Computed values

- TaMoO4 (I41md): DFT-HSE06 calculated direct band gap 1.76 eV, calculated density 7.98 g/cc, ΔE vs. competing phases 9 meV per atom
- LaNbSe4 (C2/c): r2SCAN+rVV10 calculated direct band gap 0.34 eV
- Ag3NiNbO5 (P-1): r2SCAN+U calculated direct band gap 1.48 eV
- Y2Mg3As2N2 (R-3m): DFT-HSE06 calculated direct band gap 1.08 eV, calculated electronic band gap E_g with SOC included 0.57 eV
- Zn2AuSbO6 (Cccm): r2SCAN+rVV10 calculated direct band gap 1.85 eV
- defect chalcopyrite CdAl2S4 (I-4): r2SCANh calculated direct band gap 4.10 eV, calculated electronic band gap E_g with SOC included 4.02 eV, calculated density 3.08 g/cc, ΔE vs. competing phases -43 meV per atom [experiment: optical gap = 3.94 eV (assuming a direct transition, at 85 K, from optical transmittance and reflectance, on a single crystal), band gap = 4.2 eV (tetragonal, approximate), density = 3.06 g/cm³ (thiogallate)]
- AgCrVO4 (P1): r2SCAN+U calculated direct band gap 1.34 eV
- NaMgAlIrO6 (P312): DFT-HSE06 calculated direct band gap 2.02 eV
- Mn2TcO6 (P-31m): DFT-HSE06 calculated direct band gap 2.38 eV, calculated density 5.88 g/cc, ΔE vs. competing phases 76 meV per atom
- InGa3O6 (Pna21): DFT-r2SCAN calculated direct band gap 2.67 eV [experiment: In0.5Ga1.5O3 (alloy, monoclinic beta-Ga2O3 type (dominant), C2/m): band gap = 4.55 eV (film)]
- GaAl3O6 (P-1): DFT-HSE06 calculated direct band gap 5.98 eV, calculated electronic band gap E_g with SOC included 5.81 eV [experiment: GaAl3O6 (alloy, R-3c): band gap = 7.88 eV (film, XPS energy-loss onset)]
- wurtzstannite Cu2CdGeS4: DFT-HSE06 calculated direct band gap 1.68 eV [experiment: band gap = 2.05 eV (orthorhombic)]
- CuMg2InSe4 (I-4): r2SCAN+rVV10 calculated direct band gap 1.15 eV
- CuO (I41/acd): r2SCAN+U calculated direct band gap 1.70 eV
- Sc2Cr3S12 (P321): DFT-HSE06 calculated direct band gap 1.06 eV
- Bi2AlO5 (P21): r2SCAN+rVV10 calculated direct band gap 1.48 eV